First-principles data

Task: estimate the r2SCAN+rVV10 result for wurtzite aluminum nitride (-2% biaxial strain in the (0001) plane).
Answer: volume 10.1 A^3/atom
Experimentally, unstrained AlN (P63mc) has a volume of 10.43 Å³/atom (diffraction).

Task: estimate the WC result for Al3Cu (P4/mmm, No. 123).
Answer: D(E) averaged from about 0.2 eV below to about 0.2 eV above EF 0.292 states/eV per atom and average Fermi velocity 10.37 10⁵ m/s

Task: estimate the r2SCAN meta-GGA result for InLuO3 (R-3c, No. 167).
Answer: volume 13.9 A^3/atom

Task: estimate the HSEsol result for alpha-magnesium hydride.
Answer: computed Eg^dir 5.646 eV

Q: What does DFT (PBE) give for zinc-blende boron arsenide?
A: The Poisson's ratio (Voigt–Reuss–Hill average) is 0.140, the empirically predicted hardness HV is 18.86 GPa, the isotropic aggregate VP is 7.653 km s⁻¹, the vt (polycrystal) is 4.951 km s⁻¹ and the Debye temperature from elastic constants is 671.6 K.
In the lab, BAs (F-43m) shows a Poisson's ratio of 0.22 (cubic), a Knoop hardness of 1900 kgf/mm² (sphalerite) and a Debye temperature of 800 K (zincblende).

Task: estimate the PET-OMAD-S (machine-learned potential) result for antiperovskite Sr3NSb (Pm-3m) (remark: without LO-TO splitting).
Answer: highest phonon wavenumber at q = 0 (without LO–TO splitting) 245 1/cm

Task: estimate the WC result for tin (Cmce, No. 64).
Answer: D(E) averaged from about 0.4 eV below to about 0.4 eV above EF 0.507 states/eV per atom

Q: What does DFT (PBEsol) give for hcp cadmium (P63/mmc, No. 194) (+1.6% uniaxial strain along [0001])?
A: The unit-cell parameter a is 2.933 Å, the lattice parameter c is 5.737 Å, the calculated density is 8.735 g/cm³, the average nearest-neighbor distance is 2.933 Å, the minimum first-shell distance around Cd is 2.933 Å and the longest Cd–neighbour distance in the first coordination sphere is 3.331 Å.
Experiment gives unstrained Cd (hcp, P63/mmc) a = 2.979, c = 5.619 Å. Experiment gives unstrained Cd (hexagonal, P63/mmc) a density of 8.65 g/cm³ (298 K).